Calculated properties

At the SevenNet-0+D3(BJ) (machine-learned potential) level, GaSeBr [P21/m] (on the lattice of GaSeCl) (remark: doubtful: it relaxed to a cell whose proportions differ from the given one's by over 8%; without LO-TO splitting) shows a highest phonon wavenumber at q = 0 (without LO–TO splitting) of 312 1/cm.
According to DFT (PBEsol), ordered RbBr0.75I0.25 [#65] (remark: without LO-TO splitting) has a highest phonon wavenumber at q = 0 (without LO–TO splitting) of 95 1/cm.
At the SevenNet-0 (machine-learned potential) level, Mg2TiTaN4 [#10] (remark: without LO-TO splitting) shows a highest phonon wavenumber at q = 0 (without LO–TO splitting) of 527 1/cm.
According to DFT (PBEsol), CaInCl3 [#63] (at the lattice parameters of CaInBr3) (remark: without LO-TO splitting) has a highest phonon wavenumber at q = 0 (without LO–TO splitting) of 221 1/cm.
At the DFT (PBEsol) level, ordered Cs0.5K0.5H [#160] (at the lattice parameters of RbKH2) (remark: without LO-TO splitting) shows a highest phonon wavenumber at q = 0 (without LO–TO splitting) of 794 1/cm.
According to HISS+SOC, Na3AuI2 [#139] (remark: without LO-TO splitting) has a highest phonon wavenumber at q = 0 (without LO–TO splitting) of 148 1/cm.
At the DFT (PBEsol) level, BaIr2Sb2 [#139] (remark: without LO-TO splitting) shows a highest phonon wavenumber at q = 0 (without LO–TO splitting) of 203 1/cm.
According to r2SCAN meta-GGA, chalcopyrite MgSiP2 [I-42d] (+2% uniaxial strain along [110], other dimensions held) (remark: without LO-TO splitting) has a highest phonon wavenumber at q = 0 (without LO–TO splitting) of 472 1/cm.
According to r2SCAN meta-GGA, AlSb [#136] (remark: without LO-TO splitting) has a highest phonon wavenumber at q = 0 (without LO–TO splitting) of 333 1/cm. In experiments on AlSb (F-43m), the highest zone-centre phonon is 319 cm⁻¹ (infrared reststrahlen reflectivity).
According to SG4, ordered Al0.5In0.25Ga0.25 [#123] (remark: without LO-TO splitting) has a highest phonon wavenumber at q = 0 (without LO–TO splitting) of 230 1/cm.
At the r2SCAN meta-GGA level, Ag2CdI4 [I-42m] (+2.4% biaxial strain in the (100) plane, other dimensions held) (remark: without LO-TO splitting) shows a highest phonon wavenumber at q = 0 (without LO–TO splitting) of 136 1/cm.
At the r2SCAN meta-GGA level, VGaF6 [#148] (+0.75% equibiaxial strain in (0001)) (remark: without LO-TO splitting) shows a highest phonon wavenumber at q = 0 (without LO–TO splitting) of 652 1/cm.
According to r²SCAN+D3(BJ), CdHg3O4 [Pm] (-1% biaxial strain in the (010) plane) (remark: without LO-TO splitting) has a highest phonon wavenumber at q = 0 (without LO–TO splitting) of 596 1/cm.
According to r²SCAN+D3(BJ)-ATM, Cs2PdSe2 [#71] (at the lattice parameters of Cs2PdS2) (remark: without LO-TO splitting) has a highest phonon wavenumber at q = 0 (without LO–TO splitting) of 251 1/cm.
At the r2SCAN meta-GGA level, MgLa2HfO6 [#148] (remark: without LO-TO splitting) shows a highest phonon wavenumber at q = 0 (without LO–TO splitting) of 718 1/cm.
According to DFT (PBEsol), MgLa2FeSe6 [#148] (remark: without LO-TO splitting) has a highest phonon wavenumber at q = 0 (without LO–TO splitting) of 267 1/cm.
According to rVV10, Pt5S3Se5Te2 [P3m1] (at 6 GPa) (remark: without LO-TO splitting) has a highest phonon wavenumber at q = 0 (without LO–TO splitting) of 297 1/cm.
According to DFT (PBEsol), TaMo5 [#10] (ε_[100] = +1%, uniaxial) (remark: doubtful: it relaxed to a cell whose proportions differ from the given one's by over 8%; without LO-TO splitting) has a highest phonon wavenumber at q = 0 (without LO–TO splitting) of 271 1/cm.
At the optB88-vdW level, Pd2B [#58] (remark: without LO-TO splitting) shows a highest phonon wavenumber at q = 0 (without LO–TO splitting) of 553 1/cm.
At the r²SCAN+D3(BJ) level, WSnMo2S8 [P-6m2] (remark: without LO-TO splitting) shows a highest phonon wavenumber at q = 0 (without LO–TO splitting) of 456 1/cm.
At the DFT (PBEsol) level, ordered In0.5Ga0.25Al0.25P [#82] (remark: without LO-TO splitting) shows a highest phonon wavenumber at q = 0 (without LO–TO splitting) of 428 1/cm.
According to PET-MAD-S 1.6 (machine-learned potential), AgAuCaGeTe4 [#82] (remark: without LO-TO splitting) has a highest phonon wavenumber at q = 0 (without LO–TO splitting) of 211 1/cm.
According to DFT (PBEsol), CuZn2Al6 [#189] (remark: without LO-TO splitting) has a highest phonon wavenumber at q = 0 (without LO–TO splitting) of 300 1/cm.
According to MACE-MPA-0 (machine-learned potential), CaHf2Ir2 [#139] (remark: without LO-TO splitting) has a highest phonon wavenumber at q = 0 (without LO–TO splitting) of 155 1/cm.
According to r2SCAN meta-GGA, Zr2FeGe [#11] (remark: without LO-TO splitting) has a highest phonon wavenumber at q = 0 (without LO–TO splitting) of 246 1/cm.
According to HSE06 hybrid DFT, VRh3 [Pm-3m] (-0.75% uniaxial strain along [111]) (remark: without LO-TO splitting) has a highest phonon wavenumber at q = 0 (without LO–TO splitting) of 253 1/cm.
At the MACE-MPA-0 (machine-learned potential) level, NbRuNiCu [#47] (remark: without LO-TO splitting) shows a highest phonon wavenumber at q = 0 (without LO–TO splitting) of 241 1/cm.
At the r2SCAN meta-GGA level, ordered Cd0.75Zn0.25Te [#215] (remark: without LO-TO splitting) shows a highest phonon wavenumber at q = 0 (without LO–TO splitting) of 160 1/cm.
At the MACE-MPA-0 (machine-learned potential) level, CuNi4Zn5 [#123] (remark: without LO-TO splitting) shows a highest phonon wavenumber at q = 0 (without LO–TO splitting) of 230 1/cm.
At the SevenNet-l3i5 (machine-learned potential) level, Y6PO12 [#148] (remark: without LO-TO splitting) shows a highest phonon wavenumber at q = 0 (without LO–TO splitting) of 653 1/cm.
At the HSE06 hybrid DFT level, Ga3Al2AsSb4 [Imm2] (-0.75% uniaxial strain along [010]) (remark: without LO-TO splitting) shows a highest phonon wavenumber at q = 0 (without LO–TO splitting) of 352 1/cm.
According to DFT (PBEsol), Ca4Bi6O13 [#38] (remark: without LO-TO splitting) has a highest phonon wavenumber at q = 0 (without LO–TO splitting) of 627 1/cm.